Calculations on hetaerolite (ZnMn2O4) with AM05 (remark: in its own antiferromagnetic order) yield a magnetic moment of 0.0 μB/atom. Calculations on cubic Cr23C6 [Fm-3m] with vdW-DF3-opt2 yield a magnetic moment of 0.0 μB/atom. Calculations on cubic Cr3Si [Pm-3n] with r2SCAN0 (remark: in its own antiferromagnetic order) yield a magnetic moment of 0.0 μB/atom. Calculations on D022 VAl3 [I4/mmm] with LAK yield a magnetic moment of 0.0 μB/atom. With revPBE+D3, we obtain for cubic Co2TiGa [Fm-3m] a magnetic moment of 0.2 μB/atom. As measured, Co2TiGa (Fm-3m) has a saturation moment per atom of 0.1875 μB. Calculations on CaFe4Sb12 skutterudite with rev-vdW-DF2 yield a magnetic moment of 0.1 μB/atom. Calculations on trigonal SrMn2As2 [P-3m1] with AM05 (remark: in its own antiferromagnetic order) yield a magnetic moment of 0.0 μB/atom. Calculations on C15 TaV2 [Fd-3m] with r2SCAN+D3 yield a magnetic moment of 0.0 μB/atom. With vdW-DF2, we obtain for Cu2O(SO4) [C2/m] (remark: in its own antiferromagnetic order) a magnetic moment of 0.0 μB/atom. When CuS0.5O2.5 (alloy, C2/m) is measured, the saturation moment per atom is 0.0575 μB (along b, 1.5 K, neutron diffraction). Calculations on calcite-type FeCO3 with RPBE (remark: in its own antiferromagnetic order) yield a magnetic moment of 0.0 μB/atom. Calculations on Cs2CuCl4 [Pnma] with r²SCAN yield a magnetic moment of 0.1 μB/atom. Measurements on Cs2CuCl4 (tetragonal layered, I4/mmm) find a saturation moment per atom of 0.1557 μB (in the basal plane, 2 K, SQUID magnetization). Calculations on orthorhombic La4FeSb2Se10 [Pbcm] with r2SCAN+D4 (remark: in its own antiferromagnetic order) yield a magnetic moment of 0.0 μB/atom.